DFT results

rev-vdW-DF2 gives rhombohedral ordered Mg0.75Zn0.25Se (No. 166) a formation energy of -1.01 eV/atom. PBEsol predicts that rhombohedral Mn2NF (No. 166) (remark: not the ground state; doubtful) has a formation energy of -0.77 eV/atom. In experiments on Co2FeSi (Fm-3m), the formation enthalpy is -154 kJ/mol, or -0.398 eV/atom (powder, 298 K, high-temperature direct synthesis calorimetry). PBE predicts that Co2FeSi (Fm-3m) has a formation energy of -0.36 eV/atom. PBE gives CaFeCO2 (P4/mmm) a formation energy of -0.74 eV/atom. PBE gives monoclinic ordered Ge0.5Si0.5O2 (No. 5) a formation energy of -2.21 eV/atom. PET-MAD-S 1.6 (machine-learned potential) gives orthorhombic Ti2VCN2 (No. 44) a formation energy of -1.47 eV/atom. PET-OMat-S (machine-learned potential) predicts that rhombohedral Sc2InAl2N5 (No. 166) has a formation energy of -1.12 eV/atom. PW91 predicts that orthorhombic TlGaSeTe (No. 69) (remark: doubtful: it includes the strain energy of another functional's geometry) has a formation energy of -0.48 eV/atom.